First-principles data

Mg3CdZn2O6 (P3m1), at 5 GPa
functional: HSE06@PBE
calculated smallest direct gap: 3.404 eV

Fe₃Co₃Pd₂Ni₄ (Cm, no. 8), +2.4% [100] uniaxial strain
functional: PBEsol
calculated electronic band gap: 0.0 eV

Cs₃Cl₂Br (Immm, no. 71), -3.6% [100] uniaxial strain
functional: vdW-DF-cx
remark: doubtful
hole effective mass (harmonic mean over directions): 1.649 m_e

MgCuPI (R3m)
functional: r2SCAN+D3(BJ)
density of states within about 0.2 eV of the Fermi energy: 0.499 states/eV per atom
Fermi velocity averaged over the Fermi surface: 3.800 10⁵ m/s
spin polarization P close to the Fermi level: -57.85 %
largest local spin magnetic moment μ_spin: 0.120 μB

ThZn₂ (P6/mmm, no. 191)
functional: rVV10
cell volume per atom: 22 Å³ per atom
experiment: volume 21.71 Å³/atom (diffraction)

SnPbGe₂ (P4̄m2, no. 115), biaxial ε_∥ = -1%, (110) plane
functional: PBEsol
remark: doubtful
density of states within about 0.2 eV of the Fermi energy: 0.103 states/eV per atom

Sn2SiGeS4Se4 (C2)
functional: PBEsol
enthalpy of formation: -0.4 eV atom⁻¹

HfV₃O₈ (Pmmm, no. 47)
functional: PBEsol
remark: doubtful
largest local spin magnetic moment μ_spin: 0.879 μB

YScAl₂N₄ (Pmm2, no. 25)
functional: LDA
hole effective mass (harmonic mean over directions): 0.414 m_e

rutile germanium dioxide
functional: HSE06
calculated electronic band gap: 3.1 eV
experiment: band gap 4.68 eV (rutile)

In₄AlP₂Sb₃ (R3m, no. 160), biaxial ε_∥ = +0.75%, (0001) plane
functional: PBEsol
a: 4.401 Å
c: 53.66 Å
ρ: 5.057 g cm⁻³
mean nearest-neighbor separation: 2.653 Å
shortest In–neighbor distance in the first coordination shell: 2.536 Å
maximum distance from In to its first-shell neighbors: 2.801 Å

NiPt (R3̄m, no. 166), biaxial ε_∥ = +1%, (0001) plane
functional: LDA
total magnetic moment per atom: 0.5 Bohr magnetons per atom
experiment: unstrained NiPt (disordered, Fm-3m): saturation moment per atom 0.25 μB (disordered, vibrating sample magnetometer)